DFT results

formula & space group & case & functional & remark & result & experiment \\
\hline
PbFCl-type NdSF & - & - & DFT (LDA) & - & magnetic moment 1.00 μB per atom & - \\
C3S8 & P-1 & - & MACE-MPA-0+D3(BJ) (machine-learned potential) & - & lowest optical phonon at the zone centre (negative if imaginary) 34.14 cm⁻¹ & - \\
CH8N4O4Te & P-1 & +1% biaxial strain in the (100) plane & HSE06+D3(BJ) & - & theoretical smallest direct gap 4.574 eV; hole mass (harmonic mean over directions) 2.516 m_e & - \\
MoWO6 & P4mm & -3% biaxial strain in the (001) plane, other dimensions held & DFT (PBEsol) & without LO-TO splitting & highest zone-center phonon 1118 cm⁻¹ & - \\
monoclinic AuPb$_{4}$P$_{2}$ & C2/m & - & DFT (r2SCAN) & - & formation energy 0.05 eV per atom & - \\
Cd5Se3Te2 & C2/m & at 1.5 GPa & vdW-DF-C09 & - & density of states within about 0.2 eV of the Fermi level 0.265 states/eV per atom & - \\
triclinic C$_{10}$H$_{16}$O$_{5}$ & P1 & under an applied pressure of 0.5 GPa & rVV10 & - & lattice constant a 5.810 Å; lattice constant c 7.148 Å; density 1.476 g/cm³; mean distance to the nearest neighbour 1.145 Å; shortest distance from H to its first shell of neighbours 0.989 Å; longest distance from H to its first shell of neighbours 1.104 Å & - \\
orthorhombic V$_{3}$GeC & Cmcm & - & DFT (r2SCAN) & - & density of states within about 0.2 eV of the Fermi level 0.588 states/eV per atom & - \\
MnRh3O8 & R-3m & - & PBEsol+DMFT & - & largest lasting moment of a d shell in the paramagnet 2.966 μB; largest instantaneous moment of a d shell 3.180 μB & - \\
triple perovskite Ba$_{3}$CoNb$_{2}$O$_{9}$ & - & under +2.25% shear between [0001] and [11$\bar{2}$0] & GAM & - & density of states within about 0.4 eV of the Fermi level 0.231 states/eV per atom; spin polarisation near the Fermi level -99.99 %; largest spin moment on one atom 2.623 μB & unstrained Ba3CoNb2O9 (P-3m1): ordered moment 1.02 μB (for Co, 0.244 K, neutron powder diffraction) \\
cubic CdIn$_{3}$Ir$_{4}$Rh$_{4}$Al$_{4}$ & P$\bar{4}$3m & - & SOGGA & - & density of states within about 0.4 eV of the Fermi level 0.341 states/eV per atom & - \\
trigonal LaLuAl$_{2}$O$_{6}$ & P$\bar{3}$m1 & under an applied pressure of 5 GPa & hybrid DFT (HSE06) & - & theoretical band gap 5.18 eV & - \\
triclinic ordered Mg$_{0.4}$Cd$_{0.4}$Zn$_{0.2}$S & P1 & P1 configuration, 50% heteroatomic pairs & hybrid DFT (HSE06) & - & volume 23.2 Å³ per atom & - \\
Cu4Al & P213 & +3% biaxial strain in the (001) plane & EAM (force field) & - & energy relative to the unstrained cell 10.19 meV/atom; mean in-plane stress, positive in tension 4.303 GPa & - \\
V3ZnN2 & P63/mmc & - & DFT (PBEsol) & - & density of states within about 0.4 eV of the Fermi level 0.613 states/eV per atom & - \\
tetragonal Mn$_{7}$CuN$_{2}$ & P4/mmm & - & hybrid DFT (HSE06) & doubtful: the cells may be in different spin or electronic states, so their differences needn't come from the stated change & largest spin moment on one atom 3.676 μB & - \\
Y4AlBi5 & I4/m & with the lattice vectors of Y4AlSb5 & DFT (r2SCAN) & - & density of states within about 0.2 eV of the Fermi level 0.307 states/eV per atom & - \\
orthorhombic ZrTiIr & Imma & biaxially strained by +1% in the (001) plane, cell otherwise fixed & PET-MAD-S 1.6 (machine-learned potential) & - & energy relative to the unstrained cell 3.131 meV/atom; mean in-plane stress, positive in tension 2.779 GPa & - \\
tetragonal CoGaAl & P4$_{2}$/mmc & - & DFT (PBEsol) & - & volume 14.5 Å³ per atom & - \\
hexagonal ordered Cd$_{0.5}$Zn$_{0.5}$S$_{0.5}$Se$_{0.5}$ & P6$_{3}$mc & -2% (10$\bar{1}$0) biaxial strain & PET-OMAD-S+D3(BJ) (machine-learned potential) & - & volume 22.4 Å³ per atom & - \\
orthorhombic AlBiSe & Pnma & - & PBEsol+D3 & doubtful & refractive index at 589 nm 4.484; extinction coefficient at 589 nm 0.839 & - \\
trigonal Ga$_{3}$B$_{3}$As$_{4}$Sb$_{2}$ & P3m1 & - & DFT (r2SCAN) & - & reflectance at 589 nm 35.14 %; refractive index at 589 nm 3.856; extinction coefficient at 589 nm 0.445; refractive index at 193 nm 1.426; extinction coefficient at 193 nm 2.931 & - \\
monoclinic Co$_{3}$Pt$_{2}$Cu & C2/m & -1.5% (001) biaxial strain & EAM (force field) & - & volume 12.1 Å³ per atom & - \\
monoclinic C$_{6}$Br$_{6}$ & P2$_{1}$/c & - & HSE06+D3 & - & theoretical band gap 3.60 eV & - \\
trigonal ordered Ga$_{0.5}$Al$_{0.5}$N & P3m1 & P3m1 configuration, 12% heteroatomic pairs & LAK & doubtful: it includes the strain energy of another functional's geometry & formation energy -1.14 eV per atom & - \\
trigonal TaPt$_{4}$S$_{7}$Se$_{3}$ & P3m1 & - & rev-vdW-DF2 & - & formation energy -0.54 eV per atom & - \\
monoclinic HfTi$_{2}$N$_{3}$ & C2/m & +1% (010) biaxial strain & SCAN & - & density of states within about 0.4 eV of the Fermi level 0.387 states/eV per atom & - \\
tetragonal ordered ZnSe$_{0.5}$S$_{0.5}$ & P$\bar{4}$m2 & - & LAK & - & hole mass (harmonic mean over directions) 0.412 m_e & - \\
tetragonal LiNbCoAl & P4/nmm & - & DFT (r2SCAN) & - & density 5.722 g/cm³; mean distance to the nearest neighbour 2.566 Å & - \\
tetragonal Mo$_{2}$Al$_{3}$ & I4/mmm & +1.2% (001) biaxial strain & AM05 & - & density of states within about 0.2 eV of the Fermi level 0.508 states/eV per atom & - \\
tetragonal ordered Sc$_{2}$Al$_{0.5}$In$_{0.5}$Si$_{2}$ & P4/m & - & r²SCAN+rVV10 & - & density of states within about 0.2 eV of the Fermi level 0.329 states/eV per atom & - \\
monoclinic Rb$_{2}$LaSbTe$_{3}$S & Pm & - & DFT (PBEsol) & - & formation energy -1.04 eV per atom & - \\